crystal, symmetry, system, experimental value, theory, remark, calculated E_gap [eV]
In4GeS3, I4/mmm, at 0.5 GPa, -, r2SCAN, -, 0.00
C17H10FN3O2, P-1, at a pressure of 4.5 GPa, -, rVV10, -, 2.07
Ga2Te5, I4/m, -, "Ga2Te5 (I4/m): smallest direct gap 1.36 eV (film, optical absorption corrected for scattering)", evGW0@r²SCAN, -, 1.80
NaTbS2, R-3m, -, -, r2SCAN, "doubtful: the cells may be in different spin or electronic states, so their differences needn't come from the stated change", 0.00
Ba2CuPt3Sn4, P-4m2, "ε = +4.5% along [001], all other strain components zero", -, HSE06, -, 0.00
Al4Fe3Mn2, P-3m1, at a pressure of 8 GPa, -, PBEsol, -, 0.00
F2H4MnO2, C2/m, in the unit cell of H4CuO2F2, -, r²SCAN+rVV10, -, 2.57
ordered In0.5Ga0.5P, P3m1, -, In0.5Ga0.5P (phase not stated): band gap 1.8 eV, HSE06@PBE, -, 1.45
AgAl3Bi2Se2, P-4m2, at 3 GPa, -, sX-LDA, -, 0.19
Co2Si2W, I4/mmm, -, -, PBEsol+DMFT, -, 0.00
B1 CdTe, -, (110)-plane biaxial strain: -1.5%, unstrained CdTe (F-43m): band gap 1.44 eV (298 K), LDA, -, 0.00
Lu2Pt, Pnma, -, -, PBEsol, -, 0.00
scheelite CaO4W, -, -, -, HSE06, -, 5.59
C14H8Se2, P21/c, (100)-plane biaxial strain: +1%, -, TASK, -, 2.86
MgLa2ZrO6, R-3, +0.5% biaxial strain in the (0001) plane, -, M06-HF, -, 13.21
AlCu3In2Ir6, C2/m, in the unit cell of Ag6Cu3AlIn2, -, HSE06, -, 0.00
AsIn3NSb, Cm, "33% unlike-species pairs, Cm ordering", -, BEEF-vdW, -, 0.00
HgPb3Te4, P1, "46% unlike-species pairs, P1 ordering", -, HSE06, -, 0.48
MnAl, Pm-3m, +0.75% uniaxial strain along [111], -, WC, -, 0.00
As3B4P, P-43m, -, -, r²SCAN+D4, -, 1.35
AuBa2FO2, R-3m, -, -, r2SCAN, -, 2.53
MoPt, Pmma, +1.5% biaxial strain in the (001) plane, -, r²SCAN+rVV10, -, 0.00
BIn4P5, R3m, in the unit cell of Ga4BP5, -, HSE12, doubtful, 0.65
B2GeMnO6, R-3, magnetic ordering: ferromagnetic, -, PBEsol, -, 2.04